Task: estimate the DD-r2SCANH result for trirutile LiNbWO6.
Answer: E_onset (α = 10 μm⁻¹) 5.122 eV, reflectance R at λ = 589 nm 14.58 %, index of refraction n for 589 nm light 2.235, extinction coefficient at 589 nm 0.000, index of refraction n for 193 nm light 2.534 and extinction coefficient at 193 nm 1.419

Q: What does r2SCAN give for HfPd8 (I4/mmm) (uniaxial strain ε = +3% along [001])?
A: The V/N is 15.4 A^3/atom.

Task: estimate the HSE06 result for Ti3Mo4 (I4/mmm) (pressure: 5 GPa).
Answer: theoretical band gap Eg 0.00 eV

Task: estimate the HSE06 result for chalcostibite CuSbS2 (pressure: 3 GPa).
Answer: theoretical band gap Eg 1.73 eV
Measurements on CuSbS2 (Pnma) at ambient pressure find a band gap of 1.4 eV (powder, diffuse reflectance).

Task: estimate the PET-OMat-S (machine-learned potential) result for PdIr2Si2 (P-3m1).
Answer: polycrystalline shear modulus in the Voigt-Reuss-Hill approximation 50.66 GPa, VRH Young's modulus 140.4 GPa, elastic stiffness constant C11 308.1 GPa, elastic stiffness constant C12 187.2 GPa, elastic stiffness constant C13 159.0 GPa and elastic stiffness constant C33 238.4 GPa

Q: What does HSE06 give for W2MoSiC4 (P3m1) (ordered P3m1 structure with 40% unlike-atom pairs)?
A: The theoretical band gap Eg is 0.00 eV.

Q: What does HISS give for CeAu2Sn2 (I4/mmm) (remark: doubtful)?
A: The magnetic moment per atom is 0.20 μB/atom.

Task: estimate the v2-sregTM result for TiPtIn (P-62m).
Answer: density of states N(E) averaged over approximately EF ± 0.2 eV 0.473 states/eV per atom, spin polarisation in the vicinity of the Fermi level 19.39 % and maximum local spin moment 0.293 μ_B

Q: What does r2SCAN+SOC give for Ti2Te (P63/mmc)?
A: The V/N is 20.2 A^3/atom.

Q: What does r2SCAN give for a two-dimensional (2D) nanosheet of PbFI?
A: The effective mass of electrons is 0.31 m0.

Q: What does PET-OMAD-S (machine-learned potential) give for YAu4Li2 (I4/mmm)?
A: The frequency of the lowest Γ-point optical mode (negative values denote imaginary frequencies) is 46.21 cm⁻¹.

Q: What does SCAN+rVV10 give for TcAuF6 (R-3) (remark: doubtful: it includes the strain energy of another functional's geometry)?
A: The E_f is -1.69 eV/atom.